DFT results

r²SCAN gives CuCdSSe (P3m1, trigonal) (at a pressure of 4 GPa) an a of 3.782 angstrom, a length of lattice vector c of 6.792 angstrom, a density of 5.664 g/cm³, an average nearest-neighbor distance of 2.334 angstrom and a mean Cu-site bond distance (CN = 4) of 2.288 angstrom.

PBEsol+D3 predicts that GaSbSe2Te (R3m) (remark: without LO-TO splitting) has a highest phonon wavenumber at q = 0 (without LO–TO splitting) of 204 1/cm.

r²SCAN predicts that Sn4CuAu3 (P2/m, monoclinic) (-2.4% (010) biaxial strain, out-of-plane dimension fixed) has an average nearest-neighbor distance of 2.690 angstrom, a min. Sn–1NN distance of 2.717 angstrom and a longest Sn–neighbour distance in the first coordination sphere of 2.922 angstrom.

Stillinger-Weber (force field) predicts that 10H-ZnS (P63mc) (+0.5% biaxial strain in the (0001) plane) has an average volume per atom of 19.8 A^3/atom. In experiments on unstrained ZnS (10-layer polytype, P63mc), the volume is 19.76 Å³/atom (diffraction).

r²SCAN gives NiMgCs2F6 (P4/mmm, tetragonal) a largest local magnetic moment (spin contribution) of 1.760 Bohr magnetons.

PBEsol gives Si5Ge2Sn3 (R3m, rhombohedral) (-4.5% (0001) biaxial strain) an average volume per atom of 23.2 A^3/atom.

PBE predicts that La2CoIn5Ga5 (I-4m2) (-1% biaxial strain in the (100) plane) has an average volume per atom of 23.5 A^3/atom.

MACE-MPA-0 (machine-learned potential) predicts that MoWN2 (C2/m, monoclinic) ([010] axis strained uniaxially by +1%) has an average volume per atom of 10.0 A^3/atom.

PBE predicts that VCoSi (F-43m) has a single-crystal elastic constant C44 of 112.2 GPa.

PBE gives SnMn3N (R-3m, rhombohedral) (at a pressure of 8 GPa) an average volume per atom of 11.5 A^3/atom.

PBE gives cubic TiBaO3 ([001] axis strained uniaxially by -1%) a density of 5.955 g/cm³, an average nearest-neighbor distance of 2.173 angstrom, a min. O–1NN distance of 1.993 angstrom, a longest O–neighbour distance in the first coordination sphere of 2.019 angstrom and an avg. transverse strain ε_T of 0.287 %. Measurements on unstrained TiBaO3 (cubic, Pm-3m) find a density of 6.02 g/cm³.

LDA gives Ni4Pt2RuCo (Pmmm, orthorhombic) a formation enthalpy of 0.02 eV atom⁻¹.